{"formula": "Mo3WS8", "case": "2D sheet, +3% uniaxial strain along a shortest lattice vector", "xc": "HSE06@PBE", "calculated band gap Eg [eV]": 1.96}
{"formula": "ReWS2Se2", "sg": "P3m1", "xc": "optB88-vdW", "calculated band gap Eg [eV]": 0.00}
{"formula": "Ti2SrBaO6", "sg": "P4/mmm", "case": "on the lattice of BaSrHf2O6", "xc": "PBEsol0", "calculated band gap Eg [eV]": 3.42, "experiment": "Ba0.5Sr0.5TiO3 (alloy, Pm-3m): optical gap = 3.96 eV (film)"}
{"formula": "CdI2-type HfSe2", "case": "+2% biaxial strain in the (0001) plane", "xc": "HSE06@PBE", "calculated band gap Eg [eV]": 1.11, "experiment": "unstrained HfSe2 (P-3m1): band gap = 1.1 eV"}